Simulation summary

According to r2SCAN, CaSn(BO3)2 (space group R-3c) has a mean atomic volume of 11.1 Å³ per atom. Experimentally, CaSn(BO3)2 (R-3) has a volume of 10.96 Å³/atom (diffraction).

At the PBE level, H3B7O9 (space group R3) shows a mean atomic volume of 27.7 Å³ per atom.

According to PBE, TbMgPd (space group P-62m) has an enthalpy of formation of -0.68 eV per atom.

At the r2SCAN level, Tl3Zn2F7 (space group Cmmm) shows a theoretical band-gap energy of 3.90 eV.

According to r2SCAN+rVV10, Sb (space group P-3m1) has a mean atomic volume of 34.3 Å³ per atom. Experiment gives Sb (R-3m) a volume of 30.21 Å³/atom (299 K, diffraction).

According to r2SCAN, Mn2FeZn (space group Cmmm) has an enthalpy of formation of 0.03 eV per atom.

According to r2SCAN, Nb2Re4BeC (space group Amm2) (ISPIN = 1) has a shear modulus G of 157 GPa and an E-modulus of 402 GPa.

According to r2SCAN+rVV10, HfBeZn (space group Immm) has an enthalpy of formation of -0.21 eV per atom.